How well do first-principles methods describe La4Ga6O15 (Ima2)?

Volume
- calculated, DFT-PBEsol: 13.4 Å³/atom
- calculated, DFT-r2SCAN: 13.57 Å³/atom
- calculated, r²SCAN+rVV10: 13.43 Å³/atom
- calculated, r²SCANh: 13.49 Å³/atom
- calculated, DFT-HSE06: 13.56 Å³/atom
- experiment: 13.54 Å³/atom (293 K, diffraction)